DFT results

compound & symmetry & case & method & remark & result & measured \\
\hline
CuFeI₄ & C2 & Mn incorporated on the Fe sublattice, substituted fraction x = 1/6 & HSE06 & - & calculated widest gap near the Fermi level 1.365 eV; calculated gap between filled and empty levels 0.297 eV; net spin moment of the cell 1 μB; largest spin moment on one atom 4.380 μB & - \\
Cu₂K₄PSb & Amm2 & Cs incorporated on the K sublattice (site 1 of 2), substituted fraction x = 1/16 & HSEsol & - & calculated widest gap near the Fermi level 1.728 eV; calculated gap between filled and empty levels 1.728 eV & - \\
ordered CdS₀.₅Se₀.₅ & P3m1 & neutral vacant S site (site 1 of 2), 32-atom supercell & PBE0@PBE & - & calculated widest gap near the Fermi level 2.269 eV; calculated gap between filled and empty levels 2.269 eV & - \\
TlHgInCl6 & P312 & neutral Cl interstitial, 27-atom cell & mBJ & doubtful & calculated widest gap near the Fermi level 1.739 eV & - \\
Ca₃STe₂ & P6₃/mmc & neutral Te antisite on the S site, 36-atom supercell & r2SCAN+D3(BJ)+SOC & - & calculated widest gap near the Fermi level 1.684 eV; calculated gap between filled and empty levels 1.684 eV & - \\
CN₅O₂Rb & P1 & - & TASK & - & calculated widest gap near the Fermi level 3.438 eV; calculated gap between filled and empty levels 3.438 eV & - \\
pyrite-type SnO2 & Pa-3 & Li substituting for Sn, 1 in 16 & LDA & doubtful: a missing or small moment may come from starting with too little spin, or none & calculated widest gap near the Fermi level 1.133 eV; calculated gap between filled and empty levels 0.000 eV & undoped SnO2 (P42/mnm): band gap = 3.6 eV (300 K, optical) \\
W2SSeTe2 & P3m1 & - & HSE06 & - & calculated widest gap near the Fermi level 0.484 eV; calculated gap between filled and empty levels 0.484 eV & - \\
BrHNa₂O & P2₁/m & neutral Li interstitial, 30-atom supercell & HSE06 & - & calculated widest gap near the Fermi level 4.563 eV; calculated gap between filled and empty levels 0.000 eV & - \\
AgCu₂PS₄ & Pmn2₁ & Mo incorporated on the P sublattice, substituted fraction x = 1/4 & HSE06 & - & calculated widest gap near the Fermi level 0.800 eV; calculated gap between filled and empty levels 0.800 eV; net spin moment of the cell 1 μB; largest spin moment on one atom 0.655 μB & - \\
O₁₁Sr₄Zr₄ & P1 & Ta incorporated on the Zr sublattice (site 4 of 4), substituted fraction x = 1/8 & WC & - & calculated widest gap near the Fermi level 2.570 eV; calculated gap between filled and empty levels 0.000 eV & - \\
S₄TeZr & - & neutral Zr antisite on the Te site in a sheet, 36-atom supercell & HSE06 & - & calculated widest gap near the Fermi level 2.064 eV; calculated gap between filled and empty levels 2.064 eV & - \\
Pb₄Se₅Sn₂Te & P3m1 & neutral vacant Pb site (site 2 of 4), 36-atom supercell & DD-PBE0 & - & calculated widest gap near the Fermi level 0.312 eV & - \\
Ba₂O₅W & Pnma & - & DD-RSH-CAM & - & calculated widest gap near the Fermi level 5.381 eV; calculated gap between filled and empty levels 5.381 eV & band gap = 3.9 eV (powder, UV-vis diffuse reflectance) \\
Hg₂MgTe₃ & Imm2 & - & GW (G₀W₀@PBE) & - & calculated widest gap near the Fermi level 0.599 eV; calculated gap between filled and empty levels 0.599 eV & - \\
F₂₇SSr₈Zn₆ & P6̄ & - & HSE06 & - & calculated widest gap near the Fermi level 3.695 eV; calculated gap between filled and empty levels 2.485 eV; largest spin moment on one atom 0.617 μB & - \\
Hg₂SiTe₄ & I4̄2m & neutral Hg antisite on the Si site, 35-atom supercell & PBEsol & - & calculated widest gap near the Fermi level 0.593 eV; calculated gap between filled and empty levels 0.000 eV & - \\
AsGaIn₂P₂ & Cm & Sb incorporated on the P sublattice (site 2 of 4), substituted fraction x = 1/12 & PBEsol & - & calculated widest gap near the Fermi level 0.239 eV; calculated gap between filled and empty levels 0.239 eV & - \\
Cl₂CoH₆N₂ & Imma & neutral N antisite on the Cl site, 44-atom supercell & HSE06 & doubtful: the run may have ended in a false, metastable or unconverged electronic or spin state & calculated widest gap near the Fermi level 2.688 eV; calculated gap between filled and empty levels 2.688 eV; largest spin moment on one atom 1.861 μB & - \\
Ca3V2O8 & C2/m & - & r2SCAN+D3(BJ)-ATM & - & calculated widest gap near the Fermi level 3.880 eV; calculated gap between filled and empty levels 3.880 eV & Ca3V2O8 (R3c): optical gap = 3.55 eV (powder, UV-vis diffuse reflectance onset) \\
Zn3In2Se6 & P3m1 & neutral Cu interstitial, 33-atom cell & HSE06+D3(BJ) & - & calculated widest gap near the Fermi level 0.651 eV; calculated gap between filled and empty levels 0.000 eV & - \\
Cs₃F₆Y & P1̄ & Cl incorporated on the F sublattice (site 1 of 3), substituted fraction x = 1/18 & HSE06 & - & calculated widest gap near the Fermi level 7.088 eV; calculated gap between filled and empty levels 7.088 eV & - \\
KIO₃ (potassium iodate) & R3c & - & HSE06 & - & calculated widest gap near the Fermi level 4.300 eV; calculated gap between filled and empty levels 4.300 eV & KIO3 (P1): optical gap = 4.02 eV (single crystal, 298 K, optical absorption edge) \\
YInSe3 & R-3 & - & HSE06 & - & calculated widest gap near the Fermi level 2.083 eV; calculated gap between filled and empty levels 2.083 eV & - \\